Simulation summary

PBE run on hexagonal Ba2AgAuBi2 (P-6m2) finished: average volume per atom = 34 Å³/atom
LDA run on orthorhombic lithium gallium oxide (Pna21) finished: calculated direct gap Eg,dir = 3.276 eV [measured: band gap 5.2 eV]
r2SCAN run on orthorhombic ZnGaAlO4 (Imma), Li replacing Zn (Li_{Zn}), 1 out of 4 finished: lattice constant a = 5.724 Å, b = 5.843 Å, lattice parameter c = 8.213 Å, ⟨dNN⟩ (dopant site, 4-fold coordination) = 1.968 Å, volume change per atom = -0.561 %
PBEsol run on beta-NaFeO2-type zinc germanium nitride, (100)-oriented surface, 10.9 Å thick layer finished: E_surf = 1.8 J m-2
PBEsol run on M'-lutetium tantalate (P2/c), (010)-oriented surface, 10.8 Å thick layer finished: electron affinity (EA) = 3.6 eV
PBEsol run on tetragonal MnFeCo6Pt2Ni6 (I-42m) finished: magnetic moment per atom = 1.3 μB/atom
PBEsol run on SnC (P3m1), N substituting for C (site 1 of 3), 8.33% N finished: lattice constant a = 3.543 Å, lattice parameter c = 9.015 Å, average nearest-neighbor distance at the doped site = 1.522 Å, volume change per atom = 0.266 %
LDA run on rhombohedral Ti2NP (R-3m), (11-20)-oriented surface, 7.9 Å thick layer finished: workfunction = 4.3 eV
LDA run on CsCl-type FeCo (remark: doubtful) finished: average DOS within approximately ±0.4 eV of the Fermi level = 0.652 states/eV per atom, spin polarisation in the vicinity of the Fermi level = -54.64 %
PBE+D3(BJ) run on monoclinic TaZrSe4 (C2/c) finished: lattice constant a = 12.15 Å, b = 7.175 Å, lattice parameter c = 6.179 Å, cell angle beta (conventional cell) = 90.28 deg
PBE run on FeB-type TiSi (Pnma), (100) surface, 9.8 Å film finished: average DOS within approximately ±0.2 eV of the Fermi level = 0.589 states/eV per atom
r2SCAN run on monoclinic Al3SbP2 (Cc), neutral Sb vacancy (V_{Sb}), calculated in a cell of 36 atoms finished: mean outward NN displacement Δr around the defect = -0.227 Å, maximum displacement of a host atom from its unrelaxed position = 0.756 Å
LDA run on trigonal Bi6Te5Se (P3m1) finished: average volume per atom = 32 Å³/atom
r2SCAN run on ilmenite-type magnesium metastannate (R-3), Sb replacing Mg (Sb_{Mg}), 1 out of 8 finished: lattice constant a = 5.353 Å, lattice parameter c = 14.14 Å, ⟨dNN⟩ (dopant site, 6-fold coordination) = 2.271 Å, volume change per atom = 3.644 %
MACE-MPA-0 (machine-learned potential) run on wurtzite beryllium telluride, neutral Be vacancy (V_{Be}), Be-rich case, periodic cell with 48 atoms finished: E_form = 1.9 eV
PBEsol run on antifluorite lithium selenide finished: calculated direct gap Eg,dir = 3.299 eV
r2SCAN run on cubic Ga4PN3 (P-43m) (remark: doubtful: it includes the strain energy of another functional's geometry) finished: alloy formation enthalpy from the F-43m parent compounds GaP and GaN = 218.9 meV per atom
r²SCAN+D3(BJ) run on monoclinic Sb3GaSe4Te2 (Cm) finished: average volume per atom = 28 Å³/atom
rev-vdW-DF2 run on α-tin(II) selenide, two-dimensional structure, thickness 1 layer finished: ionization energy = 4.5 eV [measured: SnSe (orthorhombic (GeS-type, Pnma)): ionisation energy 4.92 eV ((100) face, XPS secondary cut-off)]
PBEsol run on MAX-phase Ti2GaC, neutral Ga vacancy (V_{Ga}), 32-atom simulation cell, with respect to the elemental phases finished: E_form = 2.9 eV
LDA run on rhombohedral GST124 (R3m), two-dimensional structure, thickness 1 layer (remark: doubtful) finished: ionization energy = 5.4 eV
PBEsol run on tetragonal ScGa2AlN4 (P-42m), C replacing N (C_{N}), dopant: C, 12.5% finished: total spin moment ms of the cell = 1 μ_B, maximum site-projected spin moment = 0.346 μ_B
MACE-MPA-0 (machine-learned potential) run on tetragonal yttrium oxytelluride (I4/mmm), neutral Te vacancy (V_{Te}), 25-atom simulation cell, with respect to the elemental phases finished: E_form = 2.4 eV
PBE run on orthorhombic ordered AgAl0.5In0.5 (Pmm2) finished: average volume per atom = 19 Å³/atom
MACE-MPA-0 (machine-learned potential) run on SnReS3Se (P3m1), Al substituting for Sn, 1 in 4 (remark: doubtful: it includes the strain energy of another functional's geometry) finished: substitutional energy = -1.9 eV
PBE run on orthorhombic TiNbGe4 (F222), (110)-oriented surface, 8.6 Å thick layer finished: average DOS within approximately ±0.2 eV of the Fermi level = 0.665 states/eV per atom
HSE03 run on orthorhombic ordered Si0.5Ge0.5 (Pnma), N replacing Ge (N_{Ge}), 1 out of 16 finished: calculated highest occupied to lowest unoccupied eigenvalue gap = 0.000 eV
PBE+D3(BJ) run on orthorhombic Sb2SSeI2 (Pmn21), neutral S-on-Sb antisite (S_{Sb}) (3-fold site), calculated in a cell of 24 atoms finished: mean outward NN displacement Δr around the defect = 0.004 Å, maximum displacement of a host atom from its unrelaxed position = 0.254 Å
PBEsol run on rhombohedral ordered Cd0.2Hg0.8Te (R3m), (11-20)-oriented surface, 4.6 Å thick layer finished: ionization energy = 5.1 eV
PBE+D3(BJ) run on SnPtS2Se2 (P2/m), neutral Sn vacancy, 24-atom cell (remark: doubtful: the moment doesn't fit the electron count, so bands are partly filled on this k-mesh) finished: total spin moment ms of the cell = 0.962 μ_B, maximum site-projected spin moment = 0.116 μ_B
PBEsol run on rhombohedral PbSi4C5 (R3m) finished: average DOS within approximately ±0.4 eV of the Fermi level = 0.048 states/eV per atom
PBEsol run on orthorhombic lead chromate (Cmmm) (remark: without LO-TO splitting) finished: ω_max(Γ) = 662 cm⁻¹ [measured: PbCrO4 (P21/c): highest zone-centre phonon 879 cm⁻¹ (295 K, Raman scattering)]